Computed values

Q: What does PBE+D3(BJ) give for LiMo3Se6 (space group P-3m1) (on the lattice of LiTi3Se6)?
A: The calculated band gap is 0.0 eV.

When Mg0.5Zn0.5O (alloy) is measured, the band gap is 4.5 eV (film, metastable solid solution).
Q: What does PBEsol give for MgZnO2 (magnesium zinc oxide) (space group Cm, monoclinic) (uniaxial strain ∥ [010]: +1.2%)?
A: The calculated band gap is 1.8 eV.

Task: estimate the PBE result for intermetallic Ti3Pd5 (space group P4/mmm, tetragonal).
Answer: calculated band gap 0.0 eV

Task: estimate the PBE+D3 result for GaAl2Sb3 (gallium aluminum antimonide) (space group P3m1, trigonal).
Answer: calculated band gap 0.5 eV

Task: estimate the PBEsol result for a two-dimensional crystal of indium monosulfide.
Answer: calculated band gap 1.9 eV

Q: What does PBE0@PBE give for PbSiN2 (space group P3m1)?
A: The calculated band gap is 2.0 eV.

Q: What does RPBE give for Sr3SiSe (space group P3m1, trigonal)?
A: The calculated band gap is 0.7 eV.

When unstrained BN (P-6m2) is measured, the optical gap is 6.04 eV (deep-UV cryogenic micro-photoluminescence of the exciton).
Task: estimate the LDA result for BN (space group P-6m2) (+3% biaxial strain in the (0001) plane, other dimensions held).
Answer: calculated band gap 4.0 eV

Task: estimate the HSE06 result for Ba2SnTiO6 (barium tin titanium oxide) (space group P4/mmm, tetragonal) (at 8 gigapascals).
Answer: calculated band gap 4.1 eV

Q: What does r²SCANh give for ScZnInO4 (space group R3m) (+3% biaxial strain in the (0001) plane)?
A: The calculated band gap is 3.0 eV.

Q: What does PBEsol give for Hf2N2O (space group C2/c)?
A: The calculated band gap is 2.0 eV.

Task: estimate the PBE result for Sb2S2Te (space group I41md, tetragonal) (remark: doubtful: it relaxed to a cell whose proportions differ from the given one's by over 8%).
Answer: calculated band gap 1.6 eV

Task: estimate the r2SCAN result for WMoO6 (tungsten molybdenum oxide) (space group P21, monoclinic) (uniaxial strain ∥ [010]: +3%).
Answer: calculated band gap 1.5 eV

Experiment gives unstrained WS2 (P63/mmc) a band gap of 1.4 eV (bulk, indirect).
Q: What does LDA give for tungsten disulfide (space group P63/mmc, hexagonal) (-0.5% equibiaxial strain in (0001))?
A: The calculated band gap is 0.8 eV.

As measured, In0.5Ga0.5N (alloy, wurtzite, P63mc) has a band gap of 1.75 eV (film, 295 K, optical absorption).
Q: What does PBE give for InGaN2 (space group P63mc) (at 6 GPa)?
A: The calculated band gap is 0.2 eV.

Q: What does HSE06 give for InAl2As2Sb (space group Imm2, orthorhombic)?
A: The calculated band gap is 1.1 eV.

Q: What does LDA (VWN) give for Pb2ZrHfO6 (space group P4/mmm)?
A: The calculated band gap is 2.2 eV.

Task: estimate the r2SCAN result for Ru3Pd2Ge2Si3 (space group Cmmm) (at 4.5 GPa).
Answer: calculated band gap 0.0 eV

Q: What does r2SCAN give for Ga4NP2Sb (space group P-4m2, tetragonal) (remark: doubtful: the gap is so narrow that the bands may be crossed or inverted)?
A: The calculated band gap is 0.1 eV.

Experiment gives SiSe2 (phase not stated) a band gap of 2.4 eV.
Q: What does LDA give for silicon diselenide (space group P3121, trigonal)?
A: The calculated band gap is 1.3 eV.

Q: What does HSEsol give for potassium manganese fluoride (space group P4/mmm, tetragonal)?
A: The calculated band gap is 3.8 eV.

In the lab, LiInO2 (I41/amd) shows an optical gap of 4.0 eV (from a Tauc plot, at an unstated temperature, by diffuse reflectance, on a powder).
Q: What does MS2 give for LiInO2 (space group R-3m)?
A: The calculated band gap is 2.4 eV.

Task: estimate the TPSS result for SnSi4C5 (space group P3m1).
Answer: calculated band gap 0.9 eV

Task: estimate the revTPSS result for Cd3ZnSSe3 (space group R3m, rhombohedral).
Answer: calculated band gap 0.9 eV

Task: estimate the HSE06@PBE result for Ca2Mg2OF6 (space group Pmmn, orthorhombic).
Answer: calculated band gap 6.5 eV

As measured, Sr2InTaO6 (P21/c) has a band gap of 3.84 eV (powder, diffuse reflectance).
Q: What does LDA give for Sr2InTaO6 (strontium indium tantalum oxide) (space group I4/m, tetragonal)?
A: The calculated band gap is 4.0 eV.

Q: What does GLLB-SC give for MgCd3O4 (magnesium cadmium oxide) (space group P3m1, trigonal)?
A: The calculated band gap is 1.4 eV.

Experimentally, BP (F-43m) has a band gap of 2.0 eV (300 K).
Q: What does B3LYP give for zinc-blende boron phosphide (space group F-43m, cubic)?
A: The calculated band gap is 2.8 eV.

Q: What does LDA give for Ni6GaBi (space group Pmm2)?
A: The calculated band gap is 0.0 eV.

Task: estimate the PBEsol result for intermetallic Ti3PtAl4 (space group Pm, monoclinic) (at the lattice parameters of Ti3PtSi4).
Answer: calculated band gap 0.0 eV

Task: estimate the HSE06@PBE result for beta-sodium disulfide (space group P63/mmc, hexagonal) (at 4 gigapascals).
Answer: calculated band gap 2.4 eV

Q: What does HSE06@PBE give for LuGaAl2O6 (lutetium gallium aluminum oxide) (space group R3, rhombohedral)?
A: The calculated band gap is 5.6 eV.